Simulation summary

hexagonal Ni3Cu3Sn2 (space group #187) by AM05 -> DOS near E_F (about ±0.2 eV) 0.538 states/eV per atom
CdO (space group Fm-3m), at 8 GPa by WC (remark: doubtful) -> DOS near E_F (about ±0.2 eV) 0.039 states/eV per atom
cubic tantalum (Ta) (space group #229), +3% biaxial (001) strain at constant perpendicular cell length by PBE -> calculated bandgap 0.00 eV; vs measured: unstrained Ta (Im-3m): band gap = 0 eV (a metal, no gap)
ScInN2 (space group P-4m2) by PBE -> hole eff. mass (directional harmonic avg.) 1.123 m0
cubic carbon (C) (space group #227), +0.8% [001] uniaxial strain by MEAM (force field) -> strain energy per atom 0.447 meV atom⁻¹, uniaxial stress (tension positive) 3.202 GPa
tetragonal Mo2ZrTiN4 (space group #99) by PBEsol (remark: without LO-TO splitting) -> highest phonon wavenumber at q = 0 (without LO–TO splitting) 625 cm^-1
L12 LaTl3 (space group Pm-3m) by PBEsol -> density 11.34 g/cm3, average nearest-neighbor distance 3.389 angstrom, unit-cell edge length a 4.793 angstrom, Tl-site bond length averaged over the 12 nearest neighbours 3.389 angstrom; vs measured: a = 4.799 Å (experimental value quoted from Havinga et al. 1970)
rhombohedral WTiC (space group #160) by SevenNet-l3i5 (machine-learned potential) -> formation energy -0.45 eV per atom
cubic beryllium tungstate (BeWO4) (space group #216) by PBEsol -> mean atomic volume 20.0 Å3/atom
orthorhombic TiTaCu2 (space group #47) by PET-OMat-S (machine-learned potential) -> B_0 140 GPa
hexagonal RbO (space group #194) by GLLB-SC (remark: doubtful) -> hole eff. mass (directional harmonic avg.) 3.321 m0
tetragonal NbW2 (space group #139) by r²SCAN -> electron-phonon resistivity at 300 K 3.7 μΩ-cm
antifluorite sodium oxide, -3% [001] uniaxial strain by HSE06 -> calculated E_g (direct) 3.459 eV
PtAu (space group R-3m) by PBE -> minimum optical phonon frequency ω_min at the Γ point (imaginary modes negative) 56.90 cm^-1
trigonal CaAl2Ga2 (space group #164) by r²SCAN -> DOS near E_F (about ±0.2 eV) 0.416 states/eV per atom, direction-averaged Drude plasma frequency 5.007 eV, free-carrier plasma energy in the ab plane 5.561 eV, Drude plasma energy ħω_p along the c axis 3.655 eV, ⟨ρλ⟩ (orientational average) 15.06 10⁻¹⁶ Ω m², basal-plane ρλ 12.27 10⁻¹⁶ Ω m²
cubic magnesium orthosilicate (Mg2SiO4) (space group #227), at 2.5 GPa by revTPSS -> mean atomic volume 9.4 Å3/atom; vs measured: Mg2SiO4 (Fd-3m) at ambient pressure: volume = 9.36 Å³/atom (diffraction)